## Ir5CoAl6 [#65]
DFT (r2SCAN) results
magnetic moment: 0.1 Bohr magnetons per atom

## HfS2, sheet, +3% uniaxial strain in its plane, at right angles to a shortest lattice vector
MACE-MPA-0 (machine-learned potential) results
strain energy per atom: 7.816 meV/atom
uniaxial stress (tension positive): 2.101 N/m

## TaSi3C4 [#156]
PET-OMat-S (machine-learned potential) results
atomic volume: 11 Å^3/atom

## L12 FeNi3, under uniaxial strain of +0.5% in the [001] direction
DFT (r2SCAN) results
electronic DOS g(EF): 0.624 states/eV per atom
spin polarization near the Fermi level: -58.67 %
largest local magnetic moment (spin contribution): 3.187 Bohr magnetons
strain energy per atom: 0.126 meV/atom
σ (uniaxial, tension positive): 0.823 GPa
experiment: unstrained FeNi3 (Pm-3m): ordered moment 2.75 μB (for Fe, neutron diffraction)

## BiScSe2Te [#160]
DFT (LDA) results
hole effective mass (harmonic mean over directions): 0.733 mₑ

## TiNbO4 [Cmmm], -2.25% uniaxial strain along [100], other dimensions held
PET-MAD-S 1.6 (machine-learned potential) results
strain energy per atom: 8.930 meV/atom
σ (uniaxial, tension positive): -11.77 GPa

## Fe5Ni [R-3m]
DFT (PBE) results
a: 3.885 Å
lattice parameter c: 18.98 Å
volumetric mass density: 6.786 g/cm3
mean nearest-neighbor separation: 2.370 Å
shortest bond length from Ni to its first coordination sphere: 2.381 Å
d_max from Ni to its first coordination shell: 2.383 Å

## TiVO4 [#119]
DFT (PBE) results
near-Fermi-level density of states (DOS, window half-width ≈ 0.2 eV): 0.549 states/eV per atom
spin polarization near the Fermi level: 95.45 %
largest local magnetic moment (spin contribution): 0.977 Bohr magnetons

## MnNi2Cu [#65], under uniaxial strain of +1% in the [100] direction
DFT (LDA) results
a: 5.028 Å
b: 6.857 Å
lattice parameter c: 2.454 Å
volumetric mass density: 9.257 g/cm3
mean nearest-neighbor separation: 2.454 Å
shortest bond length from Mn to its first coordination sphere: 2.454 Å

## Cs2O6IBr [#8]
DFT (PBEsol) results
remark: doubtful
mean nearest-neighbor separation: 2.036 Å

## AlB5N6 [P-62m]
rev-vdW-DF2 results
hole effective mass (harmonic mean over directions): 0.919 mₑ

## InSe, nanosheet, in-plane strain: +0.5%, biaxial
AM05 results
CBM depth below vacuum: 4.4 eV

## In4TeSeS2 [Pm]
DFT (PBEsol) results
ΔEf: -0.4 eV atom⁻¹

## TiNbCo4 [#51], (010)-plane biaxial strain: +0.8%
DFT (PBEsol) results
atomic volume: 12 Å^3/atom

## Ga2SeS [#160]
PBE+D3(BJ) results
a: 3.682 Å
lattice parameter c: 46.78 Å
volumetric mass density: 4.544 g/cm3
mean nearest-neighbor separation: 2.407 Å

## Ti4ZrN5 [R-3m]
PET-OMat-S (machine-learned potential) results
elastic stiffness coefficient c44: 167.5 GPa
Poisson's ratio (Hill): 0.263
isotropic aggregate VP: 8.910 km s⁻¹
S-wave velocity of the polycrystalline material: 5.052 km s⁻¹
θD from elastic constants: 773.2 K

## WMoN2 [#44], under uniaxial strain of -0.5% in the [100] direction
DFT (r2SCAN) results
a: 2.837 Å
b: 11.46 Å
lattice parameter c: 4.956 Å
volumetric mass density: 12.69 g/cm3
mean nearest-neighbor separation: 2.165 Å
shortest bond length from Mo to its first coordination sphere: 2.166 Å

## InBNP [#156]
DFT (PBE) results
polycrystalline shear modulus in the Voigt-Reuss-Hill approximation: 73.29 GPa
modulus of elasticity (Hill average): 184.0 GPa
elastic stiffness coefficient c11: 233.2 GPa
elastic stiffness coefficient c12: 64.16 GPa
elastic stiffness coefficient c13: 49.26 GPa
elastic stiffness coefficient c33: 347.8 GPa

## CdI2-type HfSe2, (0001)-plane biaxial strain: -2%
r2SCAN+rVV10 results
calculated Eg: 0.5 eV
experiment: unstrained HfSe2 (P-3m1): band gap 1.1 eV

## Pb6Hg2S3Se5 [Pm]
PET-OMAD-S (machine-learned potential) results
ΔEf: -0.4 eV atom⁻¹

## FeCo3PtNi3 [#99]
PET-OMat-S (machine-learned potential) results
atomic volume: 12 Å^3/atom

## ZrTaSi2 [P21/m]
DFT (PBEsol) results
average distance from the Ta site to its 7 nearest neighbors: 2.680 Å

## BaNi2GeAs [#8]
DFT (PBEsol) results
volumetric mass density: 6.835 g/cm3
mean nearest-neighbor separation: 2.518 Å

## Li2BaTa2O7 [#139], under uniaxial strain of +0.75% in the [110] direction
PBE0@PBE results
calculated minimum vertical band gap: 5.021 eV

## PdHg2Zn [Pmm2], -1.5% biaxial strain in the (001) plane
PET-OMat-S (machine-learned potential) results
atomic volume: 19 Å^3/atom

## Na2PdI6 [#225]
PET-OMat-S (machine-learned potential) results
atomic volume: 38 Å^3/atom

## CsLi2CuS2 [P-6m2]
PET-OMat-S (machine-learned potential) results
lowest optical-branch frequency at the BZ center (negative for an imaginary mode): -200.3 cm⁻¹

## B2NP [Cmm2]
GFN1-xTB (tight binding) results
electron effective mass m*: 0.79 mₑ

## Ge4SSe3 [#6], (001)-plane biaxial strain: -1%
rev-vdW-DF2 results
a: 4.329 Å
b: 3.803 Å
lattice parameter c: 10.97 Å
volumetric mass density: 5.145 g/cm3
mean nearest-neighbor separation: 2.538 Å
shortest bond length from Ge to its first coordination sphere: 2.436 Å

## GaAlNBi [Pmm2]
DFT (PBEsol) results
ΔEf: -0.1 eV atom⁻¹

## CsNaPb2Cl6 [#123]
DFT (PBEsol) results
electron effective mass m*: 0.27 mₑ

## Ta3VS7Se [#156], fixed Ta3NbS7Se cell
PBE+D3(BJ) results
magnetic moment: 0.1 Bohr magnetons per atom